Computed values

G0W0@r2SCAN predicts that CaZn2P2 (P-3m1) (on the r2SCAN structure) has a computed smallest direct band-gap energy E_g,dir of 2.08 eV. RPBE gives Sn3Y5 (#193) a unit-cell parameter a of 9.052 angstrom and a unit-cell parameter c of 6.650 angstrom. As measured, it has a = 8.902, c = 6.536 Å (precipitate in Ti alloy). RPBE gives Ca3LiO6Os (#167) a volume per atom of 12.9 Å³/atom. In the lab, it shows a volume of 12.17 Å³/atom (290 K, diffraction). PBE gives C15 HfZn2 (#227) a volume per atom of 16.5 Å³/atom. When it is measured, the volume is 16.34 Å³/atom (diffraction). r2SCAN+U gives monoclinic CuO (C2/c) a unit-cell parameter a of 4.477 angstrom, a cell parameter along the b axis of 3.672 angstrom, a unit-cell parameter c of 5.174 angstrom and a unit-cell angle β of 93.75 °. Measurements on it find a = 4.684, b = 3.423, c = 5.129 Å (monoclinic tenorite, 300 K, X-ray diffraction, on the paper's own axes). revPBE+D3 gives B2CsNbO6 (#31) a formation energy of -2.41 eV per atom. r2SCAN+D4 gives Ca2CuO3 (Immm) (remark: in its own antiferromagnetic order) a net spin moment of 0.00 μB/atom. OFR2 gives Heusler Mn2VAl (Fm-3m) a net spin moment of 0.50 μB/atom. As measured, Mn2VAl (Fm-3m) has a saturation moment per atom of 0.455 μB (L2_1). r2SCANh predicts that L12 Fe3Pt has a unit-cell parameter a of 3.758 angstrom. Experimentally, Fe3Pt (Pm-3m) has a = 3.73 Å (L1_2 cubic). AM05 gives FLi (#225) (remark: without LO-TO splitting) a highest optical phonon frequency at Γ of 284 cm^-1. Experiment gives it a highest zone-centre phonon of 305.2 cm⁻¹. BEEF-vdW predicts that Ta (#229) has a net spin moment of 0.00 μB/atom. HSE06 gives CsSe3YZn (#63) a formation energy of -1.62 eV per atom. optB88-vdW gives monoclinic CsH2O4P (#11) a longitudinal sound velocity of 3.52 km s⁻¹, a shear sound velocity of 1.87 km s⁻¹ and a Debye temperature of 246 K. HSE06 predicts that rock salt NTa has a unit-cell parameter a of 4.374 angstrom. Experiment gives it a = 4.336 Å (δ, fcc). PBE+D3 predicts that Zr2Ga (I4/mcm) has a volume per atom of 19.7 Å³/atom. When it is measured, the volume is 20.39 Å³/atom (diffraction). r2SCAN+D3 gives γ-BrCu (#216) a unit-cell parameter a of 5.617 angstrom. In the lab, BrCu (F-43m) shows a = 5.691 Å (zincblende). r2SCAN with independent particles and G0W0's gap, at long wavelengths predicts that cubic BaF2 (Fm-3m) (on the r2SCAN structure) has a refr. index of 1.46 and an optical birefringence of 0.000. Experimentally, BaF2 (Fm-3m) has a refractive index of 1.475 (at 589 nm, 298 K). r2SCAN-L gives PbCl2-type ThS2 (Pnma) a unit-cell parameter a of 7.281 angstrom, a cell parameter along the b axis of 4.296 angstrom and a unit-cell parameter c of 8.656 angstrom. In experiments on ThS2 (Pnma), a = 7.263, b = 4.267, c = 8.617 Å (diffraction, on the paper's own axes). r2SCAN+D4 predicts that gamma′-Fe4N (Pm-3m) has a volume per atom of 10.8 Å³/atom. In experiments on Fe4N (P-43m), the volume is 10.89 Å³/atom (diffraction). vdW-DF2 gives α-AsMn (#194) a spin moment at the Mn site of 3.31 μ_B and a spin moment at the As site of 0.14 μ_B. Experimentally, it has an ordered moment of 3.3 μB (for Mn, at 4 K, by neutron diffraction) and an ordered moment of 0.23 μB (NiAs type, for As, antiparallel to Mn moment, ferromagnetic state, neutron diffraction). HSEsol predicts that siderite (FeCO3) (R-3c) has a C33 of 151 GPa, a C44 of 43.5 GPa and a C66 of 58.6 GPa. In experiments on it, the C33 is 125 GPa (by Brillouin spectroscopy), the C44 is 41 GPa (by Brillouin spectroscopy) and the C66 is 59 GPa (give or take 3, by Brillouin spectroscopy). r²SCAN gives CsCl-type CsBr (Pm-3m) a formation energy of -2.03 eV per atom. As measured, CsBr (Pm-3m) has a formation enthalpy of -94.3 kcal/mol (CsCl type, 298 K). optB86b-vdW predicts that Bi2Ge3O9 (P63/m) has a compression modulus of 53 GPa. r2SCAN+rVV10 with independent particles and G0W0's gap gives ClTl (#221) (structure relaxed with r2SCAN+rVV10) an optical permittivity ε_opt of 4.74. In the lab, ClTl (Pm-3m) shows an electronic permittivity of 5.1 (table mostly at 300 K). r2SCAN0 predicts that cubic Mg2Si has a formation energy of -0.22 eV per atom. As measured, it has a formation enthalpy of -67 kJ/mol. r2SCAN+D4 predicts that Bi4GeTe7 (#164) has a formation energy of -0.23 eV per atom. When it is measured, the formation enthalpy is -191 kJ/mol, or -0.165 eV/atom. vdW-DF3-opt2 gives Er2CdS4 (Fd-3m) a formation energy of -1.75 eV per atom. revTPSS predicts that epsilon-FeSi (P213) has a longitudinal sound velocity of 8.46 km s⁻¹, a shear sound velocity of 5.04 km s⁻¹ and a Debye temperature of 755 K. Measurements on it find a Debye temperature of 515 K (calorimetric). vdW-DF3-opt2 predicts that hcp Mg (P63/mmc) has a C33 of 60.8 GPa, a C44 of 16.5 GPa and a C66 of 16.5 GPa. In the lab, it shows a C33 of 61.7 GPa (hcp, single crystal, 298 K), a C44 of 16.42 GPa (single crystal, 298 K, adiabatic, ultrasonic pulse) and a C66 of 16.8 GPa (hcp, single crystal). DD-r2SCANH with spin-orbit coupling gives xenotime YPO4 (I41/amd) (on the r2SCAN structure) a computed E_g of 9.74 eV. In experiments on it, the optical gap is 8.55 eV (powder, 7 K, exciton peak in VUV luminescence excitation spectrum). vdW-DF3-opt2 gives PbBi2S4 (Pnma) a unit-cell parameter a of 11.720 angstrom, a cell parameter along the b axis of 4.087 angstrom and a unit-cell parameter c of 14.579 angstrom. In the lab, it shows a = 11.79, b = 4.1, c = 14.59 Å (diffraction, on the paper's own axes). HSE06 gives Ba3MgO9Sb2 (#194) a computed smallest direct band-gap energy E_g,dir of 4.93 eV.